Simulation summary

[DFT (r2SCAN)] rhombohedral Ba8SrCaTi2Nb4O24 (R-3m): volume = 15 Å³ per atom
[DFT (r2SCAN)] orthorhombic Be2Al2O5 (P222_1): volume = 18 Å³ per atom
[DFT (r2SCAN)] tetragonal PtSe (P4_2/mmc): volume = 22 Å³ per atom
[DFT (r2SCAN)] tetragonal CrMnCo4GaSn (P4/mmm): volume = 12 Å³ per atom
[r2SCAN+U] orthorhombic AlV3O6F2 (Pmm2): volume = 10 Å³ per atom
[DFT (r2SCAN)] rhombohedral LiAg3Sc4S8 (R-3m): volume = 19 Å³ per atom
[DFT (r2SCAN)] tetragonal FeCo14Ge (P4/mmm): volume = 11 Å³ per atom
[r2SCAN+rVV10] rhombohedral Cs2LiNi3RhTe6 (R-3m): volume = 27 Å³ per atom
[r2SCAN+rVV10] tetragonal TlAl3As4 (I-42m): volume = 24 Å³ per atom
[DFT (r2SCAN)] hexagonal VOs3B8 (P6_3/mmc): volume = 9 Å³ per atom
[DFT (r2SCAN)] PtB5P7O26 (P2): volume = 11 Å³ per atom
[DFT (r2SCAN)] trigonal SiBCP (P3m1): volume = 11 Å³ per atom
[r2SCAN+rVV10] tetragonal LiBiGeS4 (P4/nnc): volume = 23 Å³ per atom
[DFT (r2SCAN)] hexagonal Mg2Hf3Ge3 (P6_3/mcm): volume = 19 Å³ per atom
[DFT (r2SCAN)] trigonal MgCu6Zn5 (P-3m1): volume = 13 Å³ per atom
[DFT (r2SCAN)] monoclinic Cu2GaAlO4 (C2/m): volume = 10 Å³ per atom
[DFT (r2SCAN)] tetragonal iron monoaluminide (FeAl) (P4/mmm): volume = 13 Å³ per atom [experiment: FeAl (Pm-3m): volume 12.32 Å³/atom (diffraction)]
[DFT (r2SCAN)] orthorhombic ordered Fe7Ga0.5Al0.5 (Cmmm): volume = 12 Å³ per atom
[DFT (r2SCAN)] cubic TaVTc2 (Fm-3m): volume = 15 Å³ per atom
[hybrid DFT (HSE06)] tetragonal Zr3SnO8 (P-4m2): volume = 14 Å³ per atom
[DFT (r2SCAN)] trigonal Sc3O2N (P-3m1): volume = 11 Å³ per atom
[DFT (r2SCAN)] monoclinic Ca2HfTaO6 (P2_1/c): volume = 12 Å³ per atom
[DFT (r2SCAN)] monoclinic Hg3Be4Te7 (C2): volume = 27 Å³ per atom
[hybrid DFT (HSE06)] BiBO3 (Cc): volume = 13 Å³ per atom [experiment: BiBO3 (P21/c): volume 13.07 Å³/atom (diffraction)]
[DFT (r2SCAN)] monoclinic Rb2GaAlSn4 (C2): volume = 31 Å³ per atom
[r2SCAN+rVV10] orthorhombic TlCuHfTe3 (Pnma): volume = 29 Å³ per atom
[DFT (r2SCAN)] rhombohedral Sc2PtAuSiSb (R3m): volume = 20 Å³ per atom
[r2SCAN+U] Ba3SrNiO5 (P4/nmm): volume = 18 Å³ per atom
[optB86b-vdW] PbGe2As2 (R-3m): volume = 23 Å³ per atom
[DFT (r2SCAN)] orthorhombic Tb5P2S3 (Immm): volume = 22 Å³ per atom
[hybrid DFT (HSE06)] monoclinic Sc2Ga3O6H(OH) (P2/m): volume = 14 Å³ per atom
[r2SCAN+rVV10] hexagonal InSnBi (P6_3/mmc): volume = 29 Å³ per atom